According to DFT-r2SCAN, Ca3C4N2 [P1, no. 1] has a volume of 14.3 Å³/atom.

At the r2SCAN+U level, LiVSiO4 [Cmcm, no. 63] shows a volume of 9.7 Å³/atom.

According to r2SCAN+rVV10, K2LiCrI6 [P-3m1, no. 164] has a volume of 37.0 Å³/atom.

According to DFT-r2SCAN, LiCuSe [P4/nmm, no. 129] has a volume of 16.6 Å³/atom.

According to DFT-r2SCAN, CsPt2In [I-42d, no. 122] has a volume of 29.7 Å³/atom.

According to DFT-r2SCAN, Fe7GaN2 [Fm-3m] has a volume of 10.9 Å³/atom.

According to DFT-PBE, IrBe2 [I4/mmm, no. 139] has a volume of 10.2 Å³/atom.

According to r2SCANh, La2Be3H12 [Im-3m, no. 229] has a volume of 10.3 Å³/atom.

At the DFT-r2SCAN level, Sr2Ir3Ga [P63/mmc, no. 194] shows a volume of 19.2 Å³/atom.

According to DFT-r2SCAN, Mn3Fe2B2 [Amm2, no. 38] has a volume of 10.1 Å³/atom.

At the r2SCAN+rVV10 level, Ca2ThI6 [P3m1] shows a volume of 38.6 Å³/atom.

According to DFT-r2SCAN, IrAgPb [Pnma, no. 62] has a volume of 19.7 Å³/atom.

At the r2SCAN+rVV10 level, Mn2Ni2P2O [I4/mmm, no. 139] shows a volume of 12.0 Å³/atom.

At the r2SCAN+rVV10 level, gamma-CsPbI3 [Pnma] shows a volume of 47.0 Å³/atom. As measured, CsPbI3 (Pnma) has a volume of 44.39 Å³/atom (293 K, diffraction).

At the DFT-r2SCAN level, LiSiBO4 [I-4] shows a volume of 9.4 Å³/atom. Experiment gives LiSiBO4 (I-4) a volume of 9.29 Å³/atom (diffraction).

At the PBE0 level, Li5Cr8Mo3O19 [P1] shows a volume of 9.7 Å³/atom.